Calculated properties

Q: What does vdW-DF2 give for pyrite-type manganese ditelluride [Pa3̄]?
A: The mean atomic volume is 30.4 A^3/atom.
When MnTe2 (Pa-3) is measured, the volume is 27.89 Å³/atom (diffraction).

Task: estimate the PBEsol result for gadolinium orthoaluminate perovskite.
Answer: G (polycrystalline average) 115 GPa, tensile modulus (isotropic) 288 GPa, isotropic Poisson's ratio 0.256, elastic modulus C11 289 GPa, elastic modulus C12 124 GPa and elastic modulus C13 126 GPa
As measured, it has a shear modulus of 120 GPa (perovskite, isotropic aggregate).

Task: estimate the r²SCANh result for marcasite-type RuP2 [Pnnm] (on the r2SCAN structure).
Answer: theoretical min. direct gap 1.69 eV

Q: What does HSE06 give for tetragonal copper indium ditelluride [I4̄2d] (geometry optimized at the r²SCAN+rVV10 level)?
A: The theoretical E_gap is 0.98 eV.
As measured, it has a band gap of 0.95 eV.

Q: What does vdW-DF-cx give for beta-AgI [P63mc]?
A: The G (polycrystalline average) is 4.55 GPa, the tensile modulus (isotropic) is 13.0 GPa, the isotropic Poisson's ratio is 0.431, the elastic modulus C11 is 37.6 GPa, the elastic modulus C12 is 29.5 GPa and the elastic modulus C13 is 26.6 GPa.
Measurements on it find a shear modulus of 4.4 GPa (β), a Young's modulus of 12 GPa (β), a Poisson's ratio of 0.413 (wurtzite, 298 K, Hill average of measured single-crystal constants, ultrasonic pulse), a C11 of 29.3 GPa (295 K), a C12 of 21.3 GPa (295 K) and a C13 of 19.6 GPa (wurtzite, 298 K).

Task: estimate the r²SCAN+D3 result for orthorhombic palladium diselenide [Pbca].
Answer: a 5.765 Å, b-axis length 5.892 Å and unit-cell edge length c 7.722 Å
Measurements on it find a = 5.77, b = 5.91, c = 7.73 Å (orthorhombic puckered pentagonal layered, single crystal, 300 K, Pbca setting, single-crystal X-ray diffraction, on the paper's own axes).

Task: estimate the PBEsol result for trigonal cobalt dibromide [P3̄m1].
Answer: m_spin(Co) 2.33 μ_B
In the lab, CoBr2 (P-3m1) shows an ordered moment of 2.8 μB (for Co, neutron diffraction).

Q: What does B3LYP give for wolframite-type manganese(II) tungstate (DFT+U geometry obtained with the r2SCAN functional)?
A: The theoretical E_gap is 3.53 eV.

Q: What does PBEsol give for chalcopyrite AGS (remark: the highest of several in any direction)?
A: The LO phonon frequency at Γ is 380 cm-1.

Task: estimate the AM05 result for zircon-type holmium vanadate.
Answer: G (polycrystalline average) 53.2 GPa, tensile modulus (isotropic) 141 GPa, isotropic Poisson's ratio 0.329, elastic modulus C11 249 GPa, elastic modulus C12 49.8 GPa and elastic modulus C13 86.7 GPa
Experimentally, it has a C11 of 246.4 GPa.

Q: What does LDA give for zircon-type ytterbium vanadate (remark: without LO-TO splitting)?
A: The highest phonon wavenumber at q = 0 (without LO–TO splitting) is 914 cm-1.
Experimentally, it has a highest zone-centre phonon of 898 cm⁻¹ (Raman).

Task: estimate the revPBE result for chalcopyrite manganese germanium diarsenide.
Answer: a 5.875 Å and unit-cell edge length c 11.256 Å

Q: What does LAK give for goslarite (ZnSO₄·7H₂O)?
A: The G (polycrystalline average) is 11.0 GPa, the tensile modulus (isotropic) is 29.2 GPa, the isotropic Poisson's ratio is 0.330, the elastic modulus C11 is 41.5 GPa, the elastic modulus C12 is 25.0 GPa and the elastic modulus C13 is 24.3 GPa.

Task: estimate the vdW-DF2 result for Na2In2SiS6 [Cc].
Answer: formation energy per atom -0.94 eV per atom

Q: What does HSE06+D3 give for CsYZnSe3 [Cmcm]?
A: The theoretical E_gap is 2.98 eV.
When it is measured, the band gap is 2.29 eV (orthorhombic, single crystal, (001) face).

Q: What does PBEsol, at 300 K with vibrations, on the crystal relaxed again in that give for skutterudite cobalt triarsenide?
A: The mean atomic volume is 17.1 A^3/atom.
Experiment gives it a volume of 17.26 Å³/atom (diffraction).

Task: estimate the MS2 result for cubic Ag₃Ba₄Ge₂₀ [Pm3̄n].
Answer: a 10.782 Å
Measurements on it find a = 10.847 Å (clathrate type I, 298 K).

Q: What does PBE+D3 give for magnesite (magnesium carbonate) [R3̄c]?
A: The incompressibility is 108 GPa.
In experiments on it, the bulk modulus is 103 GPa (magnesite).

Q: What does PBE+D3 give for rock-salt LiBr [Fm-3m]?
A: The mean atomic volume is 19.4 A^3/atom.
As measured, it has a volume of 20.81 Å³/atom (diffraction).

Q: What does LAK give for tetragonal thallium monoselenide?
A: The mean atomic volume is 32.0 A^3/atom.
Experimentally, TlSe (I4/mcm) has a volume of 28.02 Å³/atom (diffraction).

Task: estimate the B3LYP result for hexagonal titanium aluminium carbide 312 [P6₃/mmc].
Answer: characteristic Debye temperature Θ 794 K
As measured, it has a Debye temperature of 765 K (312 MAX phase, calorimetric).

Q: What does MS2 give for HoRh2 [Fd-3m]?
A: The a is 7.424 Å.
Measurements on HoRh2 (Fd-3m) find a = 7.426 Å (C15 Cu2Mg type).

Q: What does DD-RSH-CAM with spin-orbit coupling give for yellow-phase caesium lead iodide (geometry optimized at the r²SCAN+rVV10 level)?
A: The theoretical min. direct gap is 3.29 eV.

Q: What does r²SCAN+U give for orthorhombic holmium ferrite (remark: in its own antiferromagnetic order; 4f moments left out)?
A: The magnetic moment per atom is 0.00 μ_B/atom.
When it is measured, the saturation moment per atom is 0.0082 μB (orthoferrite, in a saturating field, weak ferromagnetic moment of canted antiferromagnet).